{"formula": "BNbO4", "sg": "F-43m", "case": "(110) surface, 8.1 Å film", "xc": "DFT (LDA)", "electron affinity (EA) [eV]": 5.4}
{"formula": "FeCoPtNi", "sg": "I-4m2", "case": "(100) surface, 7.3 Å film", "xc": "DFT-r2SCAN", "γ_surf [J m-2]": 2.4}
{"formula": "LaNiBi", "sg": "F-43m, #216", "case": "(110) facet, slab thickness = 9.4 Å", "xc": "rMS-RPBEl", "remark": "doubtful: it includes the strain energy of another functional's geometry", "γ_surf [J m-2]": 0.9}
{"formula": "Sc3Ru2Al", "sg": "P4/mmm, #123", "case": "(101) facet, slab thickness = 9.2 Å", "xc": "r2SCAN+SOC", "γ_surf [J m-2]": 2.1}
{"formula": "2H-tungsten diselenide", "case": "Lu_W, substitution level 1/8", "xc": "DFT-PBEsol", "remark": "doubtful: it includes the strain energy of another functional's geometry", "substitutional energy [eV]": 0.1}
{"formula": "ZnIn2SnAs4", "sg": "I-42m, #121", "case": "P_As, substitution level 1/16", "xc": "DFT-HSE06", "computed largest gap near E_F [eV]": 0.564, "computed energy of the lowest unoccupied state relative to the highest occupied state [eV]": 0.564}
{"formula": "Cd5STe4", "sg": "Cm", "case": "P substituting for Te (site 2 of 4), 1 in 12", "xc": "SevenNet-l3i5 (machine-learned potential)", "substitutional energy [eV]": 0.9}
{"formula": "WCo2Al", "sg": "P4/mmm, #123", "xc": "DFT-HSE06", "computed energy band gap [eV]": 0.0}
{"formula": "Fe5GaAl2", "sg": "I4/mmm, #139", "case": "neutral Vac_Ga, periodic cell with 32 atoms", "xc": "HSE12s", "density of states within about 0.4 eV of the Fermi energy [states/eV per atom]": 0.296, "near-E_F spin polarization [%]": -28.56, "net μ_spin per cell [μB]": 53.85, "maximum site-projected spin moment [μB]": 3.160}
{"formula": "Ag2Zn8Ga", "sg": "C2/m, #12", "case": "(100) facet, slab thickness = 6.7 Å", "xc": "r2SCAN+D3(BJ)-ATM", "work function [eV]": 4.4}
{"formula": "LaTa3O9", "sg": "Pnma, #62", "case": "neutral Vac_O (site 4 of 6), 52-site supercell, all Δμ = 0 relative to the elemental phases", "xc": "MS0", "remark": "doubtful: it includes the strain energy of another functional's geometry", "defect formation energy [eV]": 5.5}
{"formula": "Ti5Rh4Pt", "sg": "P4/mmm", "case": "(101) surface, 11.4 Å film", "xc": "DFT-PBEsol", "density of states within about 0.2 eV of the Fermi energy [states/eV per atom]": 1.064}
{"formula": "Pt2Cu5Ge", "sg": "Pbam, #55", "case": "(100) facet, slab thickness = 7.9 Å", "xc": "DFT-r2SCAN", "mean nearest-neighbour distance [Å]": 2.467, "separation of the film's two opposite outermost atomic planes [Å]": 7.153, "minimum interatomic distance [Å]": 2.410}
{"formula": "Pt5AgZn6", "sg": "Cmmm, #65", "case": "(010) facet, slab thickness = 18.0 Å", "xc": "r2SCAN+SOC", "density of states within about 0.2 eV of the Fermi energy [states/eV per atom]": 0.281}
{"formula": "AuCoO2", "sg": "R-3m, #166", "case": "neutral Vac_Co, periodic cell with 28 atoms", "xc": "DFT-PBEsol", "net μ_spin per cell [μB]": 3, "maximum site-projected spin moment [μB]": 0.301}
{"formula": "InAlO3", "sg": "R3, #146", "case": "Si_Al (site 2 of 2), substitution level 1/8", "xc": "DFT-PBEsol", "unit cell dimension a [Å]": 5.087, "unit-cell edge length c [Å]": 15.00, "mean dopant–neighbour distance over the 6 closest atoms [Å]": 1.833, "volume change per atom [%]": 0.268}
{"formula": "ZrIn6", "sg": "Fm-3m", "case": "neutral H interstitial, 28-atom cell", "xc": "DFT-r2SCAN", "density of states within about 0.4 eV of the Fermi energy [states/eV per atom]": 0.498}
{"formula": "Ni5Ge", "sg": "Cmme", "case": "(110) surface, 4.0 Å film", "xc": "BEEF-vdW", "work function [eV]": 5.1}
{"formula": "Mg2Zn5O7", "sg": "C2/m, #12", "case": "Ag_Zn (site 1 of 3), substitution level 1/15", "xc": "HSEsol", "remark": "doubtful", "computed largest gap near E_F [eV]": 1.701}
{"formula": "Ru5Pt", "sg": "P-6m2, #187", "xc": "DFT-HSE06", "computed energy band gap [eV]": 0.0}
{"formula": "Cs2AsTe3", "sg": "P2_1/c, #14", "case": "neutral Vac_As, periodic cell with 24 atoms", "xc": "r2SCAN+D3(BJ)", "net μ_spin per cell [μB]": 1, "maximum site-projected spin moment [μB]": 0.185}
{"formula": "Ge4SSe3", "case": "Sb_Ge (site 1 of 3) in a sheet, substitution level 1/16", "xc": "DFT-PBEsol", "remark": "doubtful", "work function [eV]": 3.5}
{"formula": "perovskite copper selenite", "xc": "DFT-HSE06", "computed energy of the lowest unoccupied state relative to the highest occupied state [eV]": 3.123, "maximum site-projected spin moment [μB]": 0.748, "lab value": "CuSeO3 (P21/c): ordered moment 0.73 μB (for Cu, the larger of two copper sites' moments, at 1.5 K, by neutron diffraction, on a powder and a single crystal)"}
{"formula": "Al2PAs", "sg": "P3m1, #156", "case": "Si_Al (site 5 of 8), substitution level 1/32", "xc": "DFT-r2SCAN", "unit cell dimension a [Å]": 3.939, "unit-cell edge length c [Å]": 25.77, "mean dopant–neighbour distance over the 4 closest atoms [Å]": 2.363, "volume change per atom [%]": -0.252}
{"formula": "Pb4SnSe5", "sg": "Immm, #71", "case": "(100) facet, slab thickness = 6.4 Å", "xc": "DFT-r2SCAN", "work function [eV]": 4.5}
{"formula": "Mg4Pt2Ag5Pd", "sg": "Cm, #8", "xc": "MACE-MPA-0 (machine-learned potential)", "average volume per atom [A^3/atom]": 17}
{"formula": "palladium ditelluride (PdTe2)", "sg": "Pnma, #62", "case": "Br_Te (site 2 of 2), substitution level 1/16", "xc": "rev-vdW-DF2", "density of states within about 0.4 eV of the Fermi energy [states/eV per atom]": 0.493}
{"formula": "MgHgS2", "sg": "Cm", "case": "(010) surface, 9.4 Å film", "xc": "DFT-PBEsol", "remark": "doubtful: the cell's symmetry or starting geometry may have kept it from a lower structure", "γ_surf [J m-2]": 0.4}
{"formula": "Sr2SnSb2", "sg": "P4/mbm", "case": "(100) surface, 8.2 Å film", "xc": "r2SCAN+SOC", "γ_surf [J m-2]": 0.5}
{"formula": "cadmium metagermanate (CdGeO3)", "sg": "C2/c, #15", "case": "(001) facet, slab thickness = 5.3 Å", "xc": "PBEsol+D3(BJ)", "ionization potential [eV]": 6.1}
{"formula": "MgInAlO4", "sg": "Cm, #8", "case": "Si_Al (4-fold site), substitution level 1/4", "xc": "PBEsol+D3(BJ)", "remark": "doubtful", "net μ_spin per cell [μB]": 0.120, "maximum site-projected spin moment [μB]": 0.019}
{"formula": "ZrFeNiPd3", "sg": "R3m, #160", "xc": "r2SCAN-L", "remark": "doubtful: it includes the strain energy of another functional's geometry", "E_f [eV per atom]": -0.2}